## Ta2NbC2N (Cm)
OFR2 results
calculated band gap: 0.00 eV

## strontium magnesium sulfide (SrMg2S3) (P-3m1), on the lattice of CaMg2S3
OFR2 results
calculated band gap: 2.43 eV

## LiF (P63/mmc)
TASK results
calculated band gap: 11.70 eV
experiment: LiF (Fm-3m): band gap 13.6 eV (direct)

## cesium potassium aluminum chloride (Cs2KAlCl6) (Fm-3m), on the lattice of Cs2KScCl6
hybrid DFT (HSE06) results
calculated band gap: 5.71 eV

## tin mercury sulfide (SnHgS2) (P3m1)
B3LYP results
calculated band gap: 1.19 eV

## Cu2GeS2Te (Imm2), +2% uniaxial strain along [010], other dimensions held
HSE12s results
calculated band gap: 1.13 eV

## Hg5Se3Te2 (R3m)
HSEsol+SOC results
calculated band gap: 0.00 eV

## lithium magnesium bromide (Li2MgBr4) (Cmmm)
TM results
calculated band gap: 4.98 eV

## Cs2PdTe2 (Immm)
DFT (PBEsol) results
calculated band gap: 0.71 eV

## magnesium mercury sulfide (Mg2Hg5S7) (R3m)
hybrid DFT (HSE06) results
calculated band gap: 1.00 eV

## aluminium phosphide (AlP) (P42/mnm)
hybrid DFT (HSE06) results
calculated band gap: 2.52 eV
experiment: AlP (phase not stated): band gap 2.5 eV (indirect, at low temperature)

## lithium hafnium iodide (Li2HfI6) (R-3)
TASK results
calculated band gap: 3.10 eV

## intermetallic IrAgCuAl (F-43m)
SOGGA11 results
calculated band gap: 0.00 eV

## intermetallic Co2PdSn4 (R-3m), +1.5% biaxial strain in the (0001) plane
MGGAC results
calculated band gap: 0.00 eV

## HgZn3S2Te2 (R3m)
hybrid DFT (HSE06) results
calculated band gap: 0.24 eV

## Au2AgGa2 (P-3m1)
LAK results
calculated band gap: 0.00 eV

## lithium magnesium tin sulfide (Li2MgSnS4) (P2/m), on the lattice of Li2MgSnSe4
hybrid DFT (HSE06) results
calculated band gap: 1.66 eV

## intermetallic Sr2PdAl (R3m)
HISS+SOC results
calculated band gap: 0.00 eV

## cadmium lead sulfide (Cd2PbS3) (P63mc)
r2SCANh results
calculated band gap: 2.31 eV

## magnesium sulfide (MgS2) (Pa-3), +2% biaxial strain in the (001) plane, other dimensions held
GW (G₀W₀@r2SCAN) results
calculated band gap: 4.32 eV

## zinc blende magnesium selenide, -1.5% biaxial strain in the (001) plane
hybrid DFT (HSE06) results
calculated band gap: 3.63 eV
experiment: unstrained MgSe (zinc blende, F-43m): band gap 4.05 eV (300 K)

## orthorhombic osmium diboride
rev-vdW-DF2 results
calculated band gap: 0.00 eV
experiment: band gap 0 eV (orthorhombic, metallic, no gap)

## CuAlS2 (P-4m2), at 6 GPa
sX-LDA results
calculated band gap: 2.86 eV
experiment: CuAlS2 (chalcopyrite) at ambient pressure: band gap 3.5 eV (approximate)

## Ga3AlSbP3 (Pm), on the lattice of Ga3AlSbAs3
HISS results
calculated band gap: 1.16 eV